DFT results

| Compound | Symmetry | System | Theory | Result | observed |
|---|---|---|---|---|---|
| monoclinic CsHSO4 | - | - | PBEsol | a 8.176 angstrom; b-axis length 5.786 angstrom; c lattice constant 11.02 angstrom; mass density 3.373 g/cm3; mean NN distance 1.570 angstrom; conventional-cell β 119.7 deg | a = 7.781, b = 8.147, c = 7.722 Å (single crystal, single-crystal X-ray diffraction, on the paper's own axes), density = 3.35 g/cm³ |
| Pd3Ag2CuSn2 | Pmm2 | - | PBEsol | a 4.617 angstrom; b-axis length 5.714 angstrom; c lattice constant 4.884 angstrom; mass density 10.77 g/cm3; mean NN distance 2.787 angstrom | - |
| LaYLu2O6 | Pm | uniaxial strain ε = -1% along [100] | r2SCAN | a 5.804 angstrom; b-axis length 3.648 angstrom; c lattice constant 6.545 angstrom; mass density 8.074 g/cm3; mean NN distance 2.241 angstrom; min. Lu–1NN distance 2.118 angstrom | - |
| NaFeRhF6 | P42nm | - | PBE+U | a 4.906 angstrom; c lattice constant 9.832 angstrom | - |
| TiSi2O6 | C222 | +2.4% biaxial strain in the (100) plane | LDA | a 4.995 angstrom; b-axis length 9.593 angstrom; c lattice constant 5.938 angstrom; mass density 2.335 g/cm3; mean NN distance 1.642 angstrom; min. O–1NN distance 1.613 angstrom | - |
| HfNiSi | F-43m | at 4 GPa | PBE | a 5.736 angstrom; mass density 9.336 g/cm3; mean NN distance 2.484 angstrom; min. Ni–1NN distance 2.484 angstrom; longest Ni bond length in the first coordination shell 2.484 angstrom; volumetric change -2.426 % | - |
| ordered Sn0.5Ge0.5Te | R-3m | - | PBEsol | a 4.297 angstrom; c lattice constant 21.15 angstrom; mass density 6.579 g/cm3; mean NN distance 3.007 angstrom | - |
| ordered LiAl0.25Ga0.75O2 | P1 | +1.2% (001) biaxial strain | r2SCAN | a 5.039 angstrom; b-axis length 5.433 angstrom; c lattice constant 6.273 angstrom; mass density 3.789 g/cm3; mean NN distance 1.857 angstrom; min. Al–1NN distance 1.772 angstrom | - |
| w-BN | P63mc | -2.25% (0001) biaxial strain | PBE | a 2.496 angstrom; c lattice constant 4.233 angstrom; mass density 3.609 g/cm3; mean NN distance 1.537 angstrom; min. B–1NN distance 1.537 angstrom; longest B bond length in the first coordination shell 1.582 angstrom | unstrained BN (w-BN, wurtzite-like, P63mc): density = 3.49 g/cm³; unstrained BN (wurtzite, P63mc): a = 2.55 Å (300 K) |
| CaOs4Sb12 skutterudite | - | - | PBE | a 9.434 angstrom; mass density 8.947 g/cm3; mean NN distance 2.707 angstrom | - |
| SrMg3 | P63/mmc | +0.75% (0001) biaxial strain | r2SCAN | a 7.304 angstrom; c lattice constant 5.267 angstrom; mass density 2.191 g/cm3; mean NN distance 3.283 angstrom; min. Mg–1NN distance 3.195 angstrom; longest Mg bond length in the first coordination shell 4.109 angstrom | - |
| Mg2Pd3O8 | P63mc | - | PBEsol | a 6.054 angstrom; c lattice constant 9.043 angstrom; mass density 5.738 g/cm3; mean NN distance 1.981 angstrom; min. Pd–1NN distance 1.977 angstrom; longest Pd bond length in the first coordination shell 2.028 angstrom | - |
| PdAu4Cu3Sn4 | C2/m | - | r2SCAN | a 5.807 angstrom; b-axis length 13.02 angstrom; c lattice constant 5.823 angstrom; mass density 11.79 g/cm3; mean NN distance 2.700 angstrom; conventional-cell β 93.26 deg | - |
| Na4Eu2SiAs4 | Cc | - | PBE+U | a 9.590 angstrom; b-axis length 16.56 angstrom; c lattice constant 7.418 angstrom; conventional-cell β 91.40 deg | - |
| ordered Ta5Ge1.5Si1.5 | Fmm2 | uniaxial strain ε = +2% along [100] | r2SCAN | a 9.489 angstrom; b-axis length 11.91 angstrom; c lattice constant 9.258 angstrom; mass density 13.41 g/cm3; mean NN distance 2.603 angstrom; min. Ta–1NN distance 2.562 angstrom | - |
| ilmenite-type LiAsO3 | R-3 | -0.8% (0001) biaxial strain | PBEsol | a 4.808 angstrom; c lattice constant 14.26 angstrom; mass density 4.534 g/cm3; mean NN distance 1.863 angstrom; min. As–1NN distance 1.832 angstrom; longest As bond length in the first coordination shell 1.864 angstrom | unstrained LiAsO3 (C2/c): density = 3.66 g/cm³ (single crystal, pycnometry); unstrained LiAsO3 (R-3): a = 4.808, c = 14.21 Å (diffraction) |
| paraelectric LiNbO3 | - | at a pressure of 5 GPa | PBEsol | a 5.132 angstrom; c lattice constant 13.50 angstrom; mass density 4.785 g/cm3; mean NN distance 1.933 angstrom; min. O–1NN distance 1.924 angstrom; longest O bond length in the first coordination shell 1.968 angstrom | LiNbO3 (R-3c) at ambient pressure: a = 5.138, c = 13.499 Å (diffraction); LiNbO3 (trigonal 3m, R3c) at ambient pressure: density = 4.64 g/cm³ (single crystal) |
| defect chalcopyrite HgGa2Se4 | I-4 | - | PBEsol | a 5.728 angstrom; c lattice constant 10.81 angstrom; mass density 6.141 g/cm3; mean NN distance 2.457 angstrom; min. Ga–1NN distance 2.424 angstrom; longest Ga bond length in the first coordination shell 2.430 angstrom | a = 5.715, c = 10.78 Å (defect chalcopyrite, 298 K), density = 6.18 g/cm³ (defect chalcopyrite) |
| Li2PbNAs | P4/mmm | - | PBE | a 4.166 angstrom; c lattice constant 4.733 angstrom; mass density 6.267 g/cm3; mean NN distance 2.312 angstrom; min. Pb–1NN distance 2.367 angstrom; longest Pb bond length in the first coordination shell 2.367 angstrom | - |
| SnGeSb4Te8 | - | sheet | PBEsol | a 4.243 angstrom; b-axis length 7.374 angstrom; mean NN distance 2.978 angstrom; height difference Δz between the highest and lowest atoms 10.89 angstrom | - |
| PbGeO3 | Cm | uniaxial strain ε = +1% along [100] | LDA | a 13.75 angstrom; b-axis length 2.959 angstrom; c lattice constant 7.233 angstrom; mass density 7.550 g/cm3; mean NN distance 1.910 angstrom; min. O–1NN distance 1.739 angstrom | unstrained PbGeO3 (phase not stated): density = 6.54 g/cm³ (single crystal) |
| MoReS2Se2 | P-6m2 | - | PBE+D3(BJ) | a 3.153 angstrom; c lattice constant 12.54 angstrom; mass density 7.755 g/cm3; mean NN distance 2.469 angstrom | - |
| InGa2BN4 | P3m1 | at a pressure of 8 GPa | r2SCAN | a 3.089 angstrom; c lattice constant 10.27 angstrom; mass density 6.282 g/cm3; mean NN distance 1.803 angstrom; min. In–1NN distance 2.037 angstrom; longest In bond length in the first coordination shell 2.100 angstrom | - |
| PdNi3 | C2/m | uniaxial strain ε = +2.4% along [001] | PBE | a 8.099 angstrom; b-axis length 3.617 angstrom; c lattice constant 7.480 angstrom; mass density 9.630 g/cm3; mean NN distance 2.506 angstrom; min. Pd–1NN distance 2.548 angstrom | - |